Computed values

rock-salt MgS, neutral lithium in an interstitial position, 32-atom supercell by PBE → largest displacement of a host atom 0.274 Å
Cu$_{2}$Ni (Fm-3m), (110) surface plane, 7.5 Å thick film by LDA → γ$_{surf}$ 1.70 J/m²
Cd$_{2}$SeTe (P3m1) by PET-OMAD-S+D3(BJ) (machine-learned potential) → ΔH$_{f}$ -0.36 eV atom⁻¹
Fe$_{2}$Si$_{2}$Y (I4/mmm) by PBEsol → lattice parameter a 3.919 Å, c lattice constant 9.485 Å, crystal density 5.853 g/cm3, mean nearest-neighbour (NN) spacing 2.411 Å, minimum distance between any two atoms 2.253 Å; vs measured: a = 3.91, c = 9.92 Å (powder)
Ge$_{7}$Si$_{5}$ (P3m1), phosphorus at the silicon position (site 4 of 5), substituted fraction x = 1/15 by HSE03 (remark: doubtful) → net spin magnetization integrated over the cell 0.999 μB
BiSbSeTe$_{2}$, neutral tellurium monovacancy (site 3 of 4) in a sheet, 20-atom supercell, referenced to the pure elements by PBEsol → ΔE$_{f}$ 1.41 eV
As$_{2}$OSr$_{4}$ (I4/mmm), (100) surface plane, 7.3 Å thick film by r2SCAN (remark: doubtful: it includes the strain energy of another functional's geometry) → γ$_{surf}$ 0.90 J/m²
HfSnS2Se2, sheet by rev-vdW-DF2 (remark: doubtful) → density of states N(E) averaged over approximately E$_{F}$ ± 0.4 eV 0.175 states/eV per atom
Ca4ZnO5 (I4/m) by PBE → V/N 13.3 A^3/atom
Pd, (001) film, about 10 Å thick, with Ir for the outermost Pd by PBE → mean nearest-neighbour (NN) spacing 2.711 Å, thickness between the outermost atoms 7.698 Å, distance from a substituent to the closest unsubstituted atom of the slab 2.692 Å
Pb3SiC2, neutral Pb-on-Si antisite in a sheet, 24-atom cell by r2SCAN → density of states N(E) averaged over approximately E$_{F}$ ± 0.4 eV 0.273 states/eV per atom
Ti2CN (P-3m1), (10-10) surface, 10.4 Å film by optB88-vdW → calculated band-gap energy 0.00 eV
HfSe$_{2}$SnTe$_{2}$, two-dimensional structure by PW91 → workfunction 5.54 eV
orthorhombic La$_{2}$O$_{7}$Ti$_{2}$ (Cmc2$_{1}$), neutral fluorine in an interstitial position, 44-atom supercell by r²SCAN+D3(BJ)-ATM → net spin magnetization integrated over the cell 1 μB, largest single-site spin moment (m$_{max}$) 0.504 μB
BiFe$_{4}$Sb$_{3}$V$_{4}$ (P-43m) by r2SCAN → average electron effective mass 0.60 m_e
Sb$_{4}$Se$_{3}$Te$_{3}$ (C2/m), (010) surface plane, 6.2 Å thick film by PBEsol → mean nearest-neighbour (NN) spacing 2.748 Å, film thickness t from the outermost nuclear positions 4.418 Å, minimum distance between any two atoms 2.585 Å